Simulation summary

- VPtNi (space group C2/c), +1.2% biaxial strain in the (001) plane: PBEsol density of states within about 0.2 eV of the Fermi energy 0.782 states/eV per atom, E$_{strained}$ − E$_{unstrained}$ 5.545 meV/atom, mean in-plane stress (negative in compression) 5.836 GPa
- Ru$_3$Fe$_3$S$_8$ (space group R$\bar{3}$m): MACE-MPA-0 (machine-learned potential) volume 15.8 Å³/atom
- In$_2$NAs (space group P$\bar{4}$m2): PBEsol (remark: without LO-TO splitting) highest phonon wavenumber at q = 0 (without LO–TO splitting) 403 cm⁻¹
- InB$_3$N$_4$ (space group C2/m): HSE06@PBE calculated VBM–CBM gap 1.34 eV
- Mg2SnSiO6 (space group R3): MACE-MPA-0+D3(BJ) (machine-learned potential) volume 10.1 Å³/atom
- HfPtSe$_4$ (space group C2/m), biaxially strained by +2.4% in the (100) plane: PBE+D3(BJ) E$_{strained}$ − E$_{unstrained}$ 8.124 meV/atom, mean in-plane stress (negative in compression) 2.428 GPa
- Pb$_3$C$_2$Ge (space group P3m1): LDA volume 22.5 Å³/atom
- Ti$_4$AlN$_3$ MAX phase, +2.4% [11$\bar{2}$0] uniaxial strain: PBE volume 11.6 Å³/atom; vs expt.: unstrained Ti4AlN3 (P63/mmc): volume 11.33 Å³/atom (diffraction)